Calculations on G-phase Ni16Hf6Si7 with r2SCAN yield a mean phonon frequency (Hf) of 126 cm-1, a mean phonon frequency (Ni) of 210 cm-1 and a mean phonon frequency (Si) of 334 cm-1.
Calculations on ordered Mg0.5Zn0.5Te (space group Pmn2_1, no. 31) (at a temperature of 300 K) with r²SCAN+rVV10 yield a lattice thermal conductivity (a) of 12 W/(m K), a lattice thermal conductivity (b) of 10 W/(m K) and a lattice thermal conductivity (c) of 10 W/(m K).
Calculations on Ga5AgSe4S4 (space group P-42m, no. 111) with r2SCAN yield a largest shear thickness coupling k2 of 0.4 %, a largest clamped film e31f of 0.13 C/m² and a largest harvesting figure of 0.2 GPa.
Calculations on negative charge carriers (e⁻) in InPt2Ti2Sb (space group I-42d, no. 122) with r²SCAN with spin–orbit coupling (remark: The undoped crystal's own electrons and holes change the coefficient by 10 μV/K or more up to 10¹⁸ per cm³ at 600 K and up to 10¹⁹ at 900 K, and the second set's often at heavier doping and lower temperature too. Those values, of which some even have their sign reversed, hang on the gap, and on giving electrons and holes the same relaxation time) yield a Seebeck coefficient at 900 K (doping 1e+18 per cm³) of 5 μV/K, a Seebeck coefficient at 900 K (doping 1e+19 per cm³) of -392 μV/K, a Seebeck coefficient at 900 K (doping 1e+20 per cm³) of -405 μV/K and a Seebeck coefficient at 900 K (doping 1e+21 per cm³) of -217 μV/K.
Calculations on VRhAs (space group Pnma) with r2SCAN yield a rms displacement at 298 K (As, a) of 0.066 Å, a rms displacement at 298 K (As, b) of 0.062 Å and a rms displacement at 298 K (As, c) of 0.061 Å.
Calculations on BiCa2Ba2AsO (space group I4mm, no. 107) with HSE06 with spin–orbit coupling yield a undoped conductivity over relaxation time (a, 300 K) of 0.00086 ×10¹⁸ per Ω m s, a undoped conductivity over relaxation time (a, 600 K) of 0.10 ×10¹⁸ per Ω m s, a undoped conductivity over relaxation time (a, 900 K) of 0.64 ×10¹⁸ per Ω m s, a undoped conductivity over relaxation time (c, 300 K) of 6.4e-05 ×10¹⁸ per Ω m s, a undoped conductivity over relaxation time (c, 600 K) of 0.0073 ×10¹⁸ per Ω m s and a undoped conductivity over relaxation time (c, 900 K) of 0.039 ×10¹⁸ per Ω m s.
Calculations on Sc2Gd2BaO7 (space group P4_2/mnm, no. 136) with r2SCAN yield a rms displacement along one axis at 298 K (Ba) of 0.082 Å, a rms displacement along one axis at 298 K (Gd) of 0.066 Å, a rms displacement along one axis at 298 K (Sc) of 0.062 Å and a rms displacement along one axis at 298 K (O) of 0.085 Å.
Calculations on negative charge carriers (e⁻) in BeZnTe2 (space group P-4m2, no. 115) with r²SCAN with spin–orbit coupling yield a Seebeck coefficient at 300 K (doping 1e+18 per cm³) of -348 μV/K, a Seebeck coefficient at 300 K (doping 1e+19 per cm³) of -164 μV/K, a Seebeck coefficient at 300 K (doping 1e+20 per cm³) of -56 μV/K and a Seebeck coefficient at 300 K (doping 1e+21 per cm³) of -48 μV/K.
With r²SCAN with spin–orbit coupling, we obtain for negative charge carriers (e⁻) in brucite MgO2H2 (space group P-3m1, no. 164) a Seebeck coefficient at 600 K (doping 1e+18 per cm³) of -482 μV/K, a Seebeck coefficient at 600 K (doping 1e+19 per cm³) of -287 μV/K and a Seebeck coefficient at 600 K (doping 1e+20 per cm³) of -116 μV/K.
With r2SCAN, we obtain for Hf 4f core electrons in SnHf2C MAX phase (space group P6_3/mmc, no. 194) (reference: hafnium, in space group 194) a binding energy from the Fermi level of 14.41 eV, a binding energy shift of 0.21 eV, an initial state part of the shift of 0.03 eV and a screening part of the shift of 0.18 eV.
With r2SCAN, we obtain for BiCa3O3Cl3 (space group Pnma, no. 62) (at a temperature of 300 K) a median speed (heat carriers along the worst direction) of 1.1 km/s and a median lifetime (heat carriers along the worst direction) of 1.4 ps.
With r2SCAN, we obtain for diopside (CaMgSi2O6) (space group C2/c) (at 600 K) a frequency below which heat is carried (50%) of 105 cm-1 and a frequency below which heat is carried (90%) of 461 cm-1.
With r²SCAN+rVV10, we obtain for Ba3GeS5 (space group Pnma) (at 300 K) a frequency below which heat is carried in 100 nm grains (50%) of 35 cm-1 and a frequency below which heat is carried in 100 nm grains (90%) of 105 cm-1.
Calculations on negative charge carriers (e⁻) in ZrAlSbO6 (space group P4_2nm, no. 102) with HSE06 with spin–orbit coupling yield a Seebeck coefficient at 600 K (doping 1e+18 per cm³) of -595 μV/K, a Seebeck coefficient at 600 K (doping 1e+19 per cm³) of -398 μV/K, a Seebeck coefficient at 600 K (doping 1e+20 per cm³) of -211 μV/K and a Seebeck coefficient at 600 K (doping 1e+21 per cm³) of -84 μV/K.
With PBEsol with spin–orbit coupling, we obtain for ZnPt3Ca2Si4 (space group P-4m2, no. 115) a resistivity at 300 K (a) of 21 μΩ cm and a resistivity at 300 K (c) of 49 μΩ cm.
With r²SCAN with spin–orbit coupling, we obtain for p-type transport in ordered W0.875Mo0.125Se2 (space group P-6m2, no. 187) (remark: The undoped crystal's own electrons and holes change the coefficient by 10 μV/K or more up to 10¹⁸ per cm³ at 900 K, and the second set's often at heavier doping and lower temperature too. Those values hang on the gap, and on giving electrons and holes the same relaxation time. r2SCAN usually makes a gap too narrow. HSE06 gives these bands a gap of 1.40 eV) a Seebeck coefficient at 900 K (doping 1e+18 per cm³) of 559 μV/K, a Seebeck coefficient at 900 K (doping 1e+19 per cm³) of 459 μV/K, a Seebeck coefficient at 900 K (doping 1e+20 per cm³) of 268 μV/K and a Seebeck coefficient at 900 K (doping 1e+21 per cm³) of 98 μV/K.
With HSE06 with spin–orbit coupling, we obtain for negative charge carriers (e⁻) in TaRhCa2O6 (space group P2_1/c, no. 14) a Seebeck coefficient at 300 K (doping 1e+18 per cm³) of -578 μV/K, a Seebeck coefficient at 300 K (doping 1e+19 per cm³) of -387 μV/K, a Seebeck coefficient at 300 K (doping 1e+20 per cm³) of -224 μV/K and a Seebeck coefficient at 300 K (doping 1e+21 per cm³) of -74 μV/K.
With HSE06 with spin–orbit coupling, we obtain for negative charge carriers (e⁻) in ordered Ba1.5Sr0.5Ge (space group Ibam, no. 72) a Seebeck coefficient at 300 K (doping 1e+18 per cm³) of -285 μV/K, a Seebeck coefficient at 300 K (doping 1e+19 per cm³) of -123 μV/K and a Seebeck coefficient at 300 K (doping 1e+20 per cm³) of -46 μV/K.
Calculations on scheelite-type VYO4 with r2SCAN (remark: without LO-TO splitting) yield a highest zone-center phonon frequency of 847 cm-1. Experiment gives it a highest zone-centre phonon of 829.4 cm⁻¹ (Raman scattering).
Calculations on negative charge carriers (e⁻) in BaGeO3 (space group P2_12_12_1, no. 19) with r²SCAN with spin–orbit coupling yield a Seebeck coefficient at 600 K (doping 1e+18 per cm³) of -475 μV/K, a Seebeck coefficient at 600 K (doping 1e+19 per cm³) of -280 μV/K and a Seebeck coefficient at 600 K (doping 1e+20 per cm³) of -112 μV/K.
With r2SCAN, we obtain for WSr3N4 (space group Pmn2_1, no. 31) (remark: signs depend on the cell's orientation) a piezoelectric stress coefficient (e15) of 0.27 C/m², a piezoelectric stress coefficient (e24) of 0.24 C/m², a piezoelectric stress coefficient (e31) of 0.51 C/m², a piezoelectric stress coefficient (e32) of 0.54 C/m² and a piezoelectric stress coefficient (e33) of -1.26 C/m².
Calculations on ordered In0.5Al0.5N (space group Pmc2_1, no. 26) (at a temperature of 600 K) with r2SCAN yield a lattice thermal conductivity of 30 W/(m K), an isotopically pure lattice thermal conductivity of 30 W/(m K), a lattice thermal conductivity in 100 nm grains of 14 W/(m K), a lattice thermal diffusivity of 10 mm²/s, an isochoric heat capacity of 2.92 MJ/(m³ K) and a heat capacity weighted anharmonic linewidth percent of frequency of 0.92.
With PBEsol+U, we obtain for CuV5O12 (space group C2) an elastic constant (C11) of 125 GPa, an elastic constant (C12) of 56.5 GPa, an elastic constant (C13) of 48.3 GPa, an elastic constant (C22) of 98.5 GPa, an elastic constant (C23) of 44.9 GPa and an elastic constant (C33) of 103 GPa.
Calculations on Rb5(HF2)F4·2H2O (space group Pccn, no. 56) with r2SCAN yield an isochoric specific heat at 298 K of 0.553 J/(g K).